[HSE03] ordered In0.5Ga0.5N [P3m1, No. 156]: calculated direct gap E_g,dir = 1.339 eV [expt.: In0.5Ga0.5N (alloy, wurtzite, P63mc): band gap 1.75 eV (film, 295 K, optical absorption)]
[DFT-PBE] scandium indium gallium oxide ScIn2GaO6 [R3, No. 146], -1.2% biaxial strain parallel to (0001): lowest zone-center optical phonon frequency (negative if imaginary) = 128.8 cm⁻¹
[HSE06@PBE] ordered MoSe1.5Te0.5 [P3m1, No. 156], +1.2% biaxial strain parallel to (0001): calculated bandgap = 0.8 eV [expt.: MoSe1.5Te0.5 (alloy, P63/mmc): optical gap 1.42 eV (1 layer, photoluminescence peak)]
[DFT-PBE] MoGeSi [I4mm], +3% uniaxial strain along [110]: ⟨ε_⊥⟩ = -0.390 %
[GFN1-xTB (tight binding)] indium gallium aluminum nitride In4GaAlN6 [P3m1, No. 156]: lowest zone-center optical phonon frequency (negative if imaginary) = 35.55 cm⁻¹
[DFT-PBEsol] Ta-Cu compound TaCu [C2/m, No. 12], -0.5% strain applied along the [100] axis: average volume per atom = 15 Å³ per atom
[MACE-MPA-0+D3(BJ) (machine-learned potential)] H2Mg2SiO5 [Imm2, No. 44], +1% biaxial strain parallel to (001): E_strain = 1.039 meV per atom, mean biaxial stress (tension positive) = 1.409 GPa
[DFT-PBE] ZrHf2C2Si [P3m1], -3.6% biaxial strain in the (0001) plane: average DOS within approximately ±0.2 eV of the Fermi level = 0.259 states/eV per atom
[rigid-ion Morse (force field)] ilmenite-type MgGeO3: bulk modulus = 188 GPa [expt.: bulk modulus 187 GPa (ilmenite, cubic-anvil XRD)]
[DFT-PBE] half-Heusler MgAgSb, (001)-plane biaxial strain: +2.4%, cell clamped out of plane: average DOS within approximately ±0.2 eV of the Fermi level = 0.177 states/eV per atom, average band velocity magnitude at E_F = 7.087 10⁵ m/s
[PBE+D3] cubic CsPbF3 [Pm-3m, No. 221], (001)-plane biaxial strain: +1.5%, cell clamped out of plane: E_strain = 3.267 meV per atom, mean biaxial stress (tension positive) = 1.441 GPa
[DFT-PBE] gamma-KNO3 (remark: doubtful): m_h* (harmonic average over directions) = 3.811 m_e
[DFT-PBEsol] HfSiO4 [P2, No. 3]: ΔE_f = -3.1 eV/atom [expt.: HfSiO4 (I41/amd): formation enthalpy -2050 kJ/mol, or -3.542 eV/atom (powder, 298 K, drop solution calorimetry)]
[HSE06@PBE] ordered Al0.5In0.5GaS3 [R3, No. 146], +3.6% [0001]/[1-100] shear strain (remark: doubtful: the step to a band edge, which was taken from another method's bands, may not hold here): calculated bandgap = 1.9 eV
[HSEsol] strontium ruthenium tin oxide Sr2RuSnO6 [I4/m, No. 87], pressure: 2.5 GPa: highest spin magnetic moment among all atomic sites = 1.185 Bohr magnetons
[DFT-PBEsol] ordered Ba0.5Ca0.5NbO3 [P4/mmm, No. 123], +0.75% strain applied along the [100] axis: c-axis length = 8.034 Å, theoretical density = 5.816 g/cc, avg. NN distance r_NN = 2.167 Å, d_min(Ca–first shell) = 2.782 Å, first-shell Ca bond distance (max.) = 2.857 Å, ⟨ε_⊥⟩ = -0.185 %
[GFN1-xTB (tight binding)] SnSi5C6 [R3, No. 146], +0.8% biaxial strain parallel to (0001): average volume per atom = 12 Å³ per atom
[PBE+D3(BJ)] platinum tin telluride Pt2SnTe6 [P-3m1, No. 164], -2% strain applied along the [1-100] axis: average volume per atom = 26 Å³ per atom
[DFT-PBEsol] Si5C3Ge2 [I-4m2, No. 119], +2.4% strain applied along the [001] axis (remark: doubtful): E_strain = 4.037 meV per atom
[DFT-PBE] titanium vanadium niobium oxide TiV2NbO8 [Cmm2, No. 35], uniaxial [001] strain of -3%, laterally clamped: average DOS within approximately ±0.4 eV of the Fermi level = 0.363 states/eV per atom, spin polarization around the Fermi energy = 82.81 %, highest spin magnetic moment among all atomic sites = 1.303 Bohr magnetons
[DFT (LDA)] SbBN2 [R3m, No. 160]: average DOS within approximately ±0.2 eV of the Fermi level = 0.221 states/eV per atom, average band velocity magnitude at E_F = 5.184 10⁵ m/s
[r²SCAN+D3(BJ)] ordered Sc0.6In0.4N [I4/mmm, No. 139], (001)-plane biaxial strain: +1.5%, cell clamped out of plane: lowest zone-center optical phonon frequency (negative if imaginary) = 109.3 cm⁻¹
[DFT-PBE] Cd2SSe [P3m1] (remark: without LO-TO splitting): top zone-centre optical mode = 248 cm⁻¹
[DFT-PBE] tetragonal BaTiO3 [P4mm], +2% biaxial strain in the (001) plane: strain along the (001) plane normal = -2.991 %